Calculated properties

formula  space group  case  functional  remark  result  lab value
Ti₂AlC MAX phase  P6₃/mmc  (0001) in-plane biaxial strain of -2%  r²SCAN  -  V/N 13 Å³ per atom  -
Au  Fm3̄m  (001) in-plane biaxial strain of +2%  GGA-PBE  doubtful  strain energy -0.447 meV/atom  -
rock-salt LaTe  Fm-3m  -1.5% biaxial strain in the (111) plane  GGA-PBEsol  -  computed bandgap energy 0.0 eV  unstrained LaTe (NaCl type, Fm-3m): band gap 0 eV (a metal, no gap)
NaNbS₂  P6₃/mmc  -1.5% uniaxial strain parallel to [0001]  GGA-PBEsol  -  effective mass of electrons 0.56 m₀  -
rutile-type SiO₂  -  at a pressure of 2.5 GPa  GGA-PBE  -  V/N 8 Å³ per atom  SiO2 (P42/mnm) at ambient pressure: volume 7.79 Å³/atom (diffraction)
WAlN₂  P3m1  -  GGA-PBEsol  -  lowest optical-branch frequency at the BZ center (negative for an imaginary mode) 172.8 cm⁻¹  -
GaAl₂PSb₂  P3m1  -  GGA-PBEsol  -  V/N 26 Å³ per atom  -
ZrCu₂Zn  Fm3̄m  -  GGA-PBEsol  -  electronic DOS in a window of about ±0.2 eV centered on the Fermi energy 0.326 states/eV per atom; Fermi-surface average of vF 5.563 10⁵ m/s; Voigt–Reuss–Hill shear modulus 46.25 GPa; polycrystalline Young's modulus (Hill) 124.8 GPa; C11 176.1 GPa; C12 119.8 GPa  -
Cu3Au-type Ni₃Sn  -  -  GGA-PBEsol  -  E_form -0.2 eV atom⁻¹  Ni3Sn (P63/mmc): formation enthalpy -97.3 kJ/mol (298 K)
hcp Ag  -  +1% (0001) biaxial strain, out-of-plane dimension fixed  GGA-PBEsol  -  ρλ perpendicular to the c-axis 8.105 10⁻¹⁶ Ω m²; (ρλ)_c 8.768 10⁻¹⁶ Ω m²; average in-plane normal stress (+ tensile, − compressive) 2.488 GPa  -
CuInTe₂  I4̄2d  at a pressure of 1.5 GPa  LDA  -  V/N 28 Å³ per atom  CuInTe2 (I-42d) at ambient pressure: volume 29.33 Å³/atom (diffraction)
Cu₃SbTe₄  P4̄3m  -  PET-OMAD-S (machine-learned potential)  -  V/N 24 Å³ per atom  -
ZnSO₄  I4̄  -  LDA  -  computed bandgap energy 4.7 eV  -
LiHgAs  F-43m  -  PET-OMat-S (machine-learned potential)  -  aggregate compressional wave velocity VP 3.205 km/s; vt (polycrystal) 1.710 km/s; Debye temperature from elastic constants 203.6 K  -
B₂AsSb  R3m  -  GGA-PBEsol  -  bulk modulus B 119 GPa  -
BeTe  F-43m  at 6 GPa  GFN1-xTB (tight binding)  -  V/N 20 Å³ per atom  -
B₂NP  P4̄m2  -1.5% (001) biaxial strain, out-of-plane dimension fixed  MS2  doubtful  effective mass of electrons 0.34 m₀  -
NaCl-type YS  -  +1.6% (001) biaxial strain, out-of-plane dimension fixed  GGA-PBEsol  -  average nearest-neighbor distance 2.729 Å; shortest S nearest-neighbour distance 2.729 Å; distance from S to its farthest first-shell neighbor 2.773 Å  -
ordered Mg₀.₅Cd₀.₅Te  P4̄m2  -  LAK  -  V/N 36 Å³ per atom  -
CdAs₂O₆  P3̄1m  at a pressure of 3 GPa  GGA-PBEsol  -  lowest optical-branch frequency at the BZ center (negative for an imaginary mode) 132.3 cm⁻¹; direction-averaged lattice contribution to the thermal conductivity at 300 K 11.65 W m⁻¹ K⁻¹; κL (⊥ c, 300 K) 13.95 W m⁻¹ K⁻¹; lattice thermal conductivity in the c direction at 300 K 7.059 W m⁻¹ K⁻¹; mean κ_lat of the monoisotopic crystal at T = 300 K 11.82 W m⁻¹ K⁻¹  -
Pt  Fm-3m  -0.8% uniaxial strain along [110]  EAM (force field)  -  V/N 15 Å³ per atom  unstrained Pt (Fm-3m): volume 15.08 Å³/atom (diffraction)
ordered Mg₀.₂₅Cd₀.₇₅Te  Cm  -  GGA-PBEsol  -  average distance between Cd and its 4 nearest neighbours 2.812 Å; average distance between Mg and its 4 nearest neighbours 2.789 Å  -
LiIrGa2  Fm-3m  at 12 GPa  LDA  -  V/N 12 Å³ per atom  LiIrGa2 (Fm-3m) at ambient pressure: volume 13.53 Å³/atom (diffraction)
TaVC₂  P3̄m1  with the lattice vectors of MoVC₂  GGA-PBEsol  -  average nearest-neighbor distance 2.109 Å; average distance from the Ta site to its 6 nearest neighbors 2.217 Å  -